DFT results

According to LDA, h-BN (+1% equibiaxial strain in (0001)) has a volume per atom of 8.9 Å³/atom. When unstrained BN (P63/mmc) is measured, the volume is 9.04 Å³/atom (diffraction).
According to PBE, R8 Si (R-3) has a volume per atom of 18.2 Å³/atom. In the lab, Si (Fd-3m) shows a volume of 20.02 Å³/atom (298 K, diffraction).
According to rigid-ion Morse (force field), Ruddlesden-Popper Ba2SnO4 (I4/mmm) has a volume per atom of 16.4 Å³/atom. Experimentally, it has a volume of 16.17 Å³/atom (diffraction).
According to PET-MAD-S 1.6+D3(BJ) (machine-learned potential), Ga4 S3 Se1 (P3m1) (-0.8% equibiaxial strain in (0001)) has a volume per atom of 21.9 Å³/atom.
According to PBE+U, Eu1 Ge5 Mn6 Si1 (Cmcm) has a volume per atom of 14.6 Å³/atom.
According to PET-MAD-S 1.6 (machine-learned potential), Pb1 Si1 Sn3 (R3m) has a volume per atom of 33.3 Å³/atom.
According to SevenNet-l3i5 (machine-learned potential), Ca2ZrTiO6 (P4/mmm) (at 6 GPa) has a volume per atom of 12.7 Å³/atom.
According to MACE-MPA-0 (machine-learned potential), monoclinic Sr2ZnWO6 has a volume per atom of 13.1 Å³/atom. Measurements on it find a volume of 12.52 Å³/atom (diffraction).